{"formula": "tetragonal GaSiO3", "sg": "I4_1/a", "xc": "HSE", "calculated band gap [eV]": 4.42}
{"formula": "orthorhombic Ca2Si", "sg": "Pnma", "xc": "HSE", "calculated band gap [eV]": 0.68, "experiment": "band gap = 0.9 eV (298 K, from conductivity slope or optical absorption edge, not stated which)"}
{"formula": "orthorhombic BeGeN2", "sg": "Pna2_1", "xc": "HSE", "calculated band gap [eV]": 5.10, "experiment": "BeGeN2 (Pmc21): band gap = 4.9 eV (powder, diffuse reflectance)"}
{"formula": "cubic ErCu4Ag", "sg": "F-43m", "xc": "r²SCAN+rVV10", "remark": "4f levels left out", "calculated band gap [eV]": 0.00}
{"formula": "PbGeS2", "sg": "Pmn21", "xc": "HSE", "calculated band gap [eV]": 1.37}
{"formula": "monoclinic ZrW2O8", "sg": "C2/m", "xc": "optB86b-vdW", "calculated band gap [eV]": 3.29, "experiment": "ZrW2O8 (P213): band gap = 4.0 eV (powder)"}
{"formula": "hexagonal LiCl", "sg": "P6_3mc", "xc": "HSE", "calculated band gap [eV]": 7.41, "experiment": "LiCl (Fm-3m): band gap = 9.4 eV"}
{"formula": "orthorhombic PbCu2Te3", "sg": "Imm2", "xc": "HSE", "calculated band gap [eV]": 0.00}
{"formula": "zincblende MgSe", "sg": "F-43m", "xc": "r²SCAN", "calculated band gap [eV]": 3.33, "experiment": "band gap = 4.0 eV (zincblende)"}
{"formula": "Hf7SnO16", "sg": "P1", "xc": "HSE", "calculated band gap [eV]": 5.15}
{"formula": "orthorhombic LiAlZrO4", "sg": "Imma", "xc": "HSE", "calculated band gap [eV]": 5.48}
{"formula": "trigonal ordered Sr0.5Ca0.5La4Si3O13", "sg": "P3", "xc": "HSE", "calculated band gap [eV]": 6.47}
{"formula": "triclinic Sc(NH3)Cl3", "sg": "P-1", "xc": "HSE", "calculated band gap [eV]": 5.41}
{"formula": "Zn2Ga2O5", "sg": "R3m", "xc": "an optimally tuned hybrid with spin-orbit coupling", "calculated band gap [eV]": 3.77}
{"formula": "rhombohedral NaLaSe2", "sg": "R-3m", "xc": "G0W0 with spin-orbit coupling", "calculated band gap [eV]": 3.26}
{"formula": "tetragonal ordered Mg0.2Cd0.8S", "sg": "I-4m2", "xc": "HSE", "calculated band gap [eV]": 2.48}